Computed values

r2SCAN+rVV10 gives a (10-1)-oriented AgGaGe2Se6 surface in Cc a γ_surf of 0.42 J m⁻². r²SCAN predicts that Ga7Si8AsO28 in P1 has an elastic shear modulus of 64 GPa and an elastic modulus (E) of 163 GPa. r²SCAN predicts that orthorhombic potassium metaniobate has a volume of 13.0 Å^3/atom. As measured, it has a volume of 12.94 Å³/atom (diffraction). the study of adsorption in HSE06+D4 (starting from r2SCAN's structures) gives the (010) surface of TiMo in Cmmm a ΔE_ads(CO) at the HSE06-D4 level of -3.08 eV. r²SCAN gives layered perovskite KLaTiO4 a net magnetic moment μ of 0.00 μB/atom. DD-r2SCANH with spin-orbit coupling gives barium tritelluride in P-421m a computed band-gap energy of 1.46 eV. r²SCAN gives a (111)-oriented Ni2MnGa surface in P4/mmm (slab: large) an E_ads(C) from r2SCAN of 2.51 eV, a *CO adsorption energy ΔE from r2SCAN of -1.60 eV and a r²SCAN adsorption energy difference ΔE_C − ΔE_CO of 4.11 eV. RPBE predicts that a (01-18)-oriented Ti3WC4 surface in R-3m has an adsorption energy of atomic nitrogen at the GGA-RPBE level of 0.29 eV. r²SCAN predicts that Hf3MoC4 in R-3m has a bulk modulus B0 of 271 GPa. r2SCAN+rVV10 predicts that CsK2 in P63/mmc has a mean energy for a set of vacant lattice sites of 0.41 eV. r²SCAN gives AlSiSe in R-3m a volume of 24.1 Å^3/atom. r²SCAN predicts that a (10-10)-oriented Ti5Sb3 surface in P63/mcm has a vacuum work function of 4.30 eV. r²SCAN predicts that Mg4Ag3Sn in Im-3m has a heat of formation of -0.16 eV atom⁻¹. HSE predicts that Ca4TiN4 in P-1 has a computed Eg^dir of 2.66 eV. r²SCAN predicts that Cr3BO6 in Pnma has an elongation ratio of the Wulff shape of 1.05, an equilibrium morphology flatness of 1.06, a Wulff area fraction of the main facet family of 44 %, an area-averaged γ of the equilibrium crystal shape (ECS) of 1.664 J m⁻², an energy of formation of a 5 nm nanocrystal of -2.339 eV atom⁻¹ and an equilibrium crystal shape (ECS) sphericity Ψ of 0.94. the study of adsorption in HSE06 (starting from r2SCAN+rVV10's structures) predicts that the (001) surface of Ag2HgGeSe4 in I-42m has an E_ads of CO (HSE06) of -0.10 eV. HSE predicts that Li2MgZnN2 in P-4m2 has a heat of formation of -0.48 eV atom⁻¹. HSE gives Na3Mg2SbO6 in C2/m a computed band-gap energy of 5.18 eV. r2SCAN+rVV10 predicts that Co2ZrAl in Fm-3m has a specific surface energy of the easiest face in its most favourable termination of 2.48 J m⁻². HSE gives Sr3PbI8 in P-1 a computed band-gap energy of 3.78 eV. r²SCAN predicts that wurtzite ZnTe in P63mc has a crystal density of 5.60 g/cm3, a decomposition energy (negative if stable) of 6 meV atom⁻¹ and a cohesive energy per atom of 2.43 eV atom⁻¹. Measurements on ZnTe (F-43m) find a cohesive energy of 109 kcal/mol. Measurements on ZnTe (zincblende, F-43m) find a density of 5.65 g/cm³ (300 K). r²SCAN gives a (100)-oriented ZrVMo surface in Imma a γ_surf of 2.50 J m⁻². HSE06 with spin-orbit coupling where it matters, over all directions predicts that InNbO4 in P2/c has an effective mass of electrons of 1.34 m_0. r²SCAN gives ScZr2Sn in Cmcm an elastic shear modulus of 45 GPa and an elastic modulus (E) of 114 GPa. QSGW with the vertex gives ordered Sn0.5Ge0.25Si0.25 in I-42d a vertex-corrected QSGW band gap of 0.59 eV and a vertex-corrected QSGW direct band gap of 0.59 eV. r²SCAN gives a (10-17)-oriented Sc2PTe surface in R-3m a γ_surf of 0.77 J m⁻². r2SCAN+rVV10 gives ErZnAsO in P4/nmm a volume of 16.5 Å^3/atom. r²SCAN predicts that ScZr4N5 in I4/m has a heat of formation of -2.01 eV atom⁻¹. r²SCAN predicts that Sr3In2O6 in I4/mmm has a crystal density of 5.65 g/cm3, a decomposition energy (negative if stable) of 81 meV atom⁻¹ and a cohesive energy per atom of 4.90 eV atom⁻¹. HSE gives Ge5Te6 in R-3m a net magnetic moment μ of 0.00 μB/atom. r²SCAN gives a (310)-oriented half-Heusler ThNiSn surface (no spin) a γ_surf of 1.47 J m⁻². r²SCAN gives Ti2NbPd in Fm-3m a heat of formation of -0.25 eV atom⁻¹.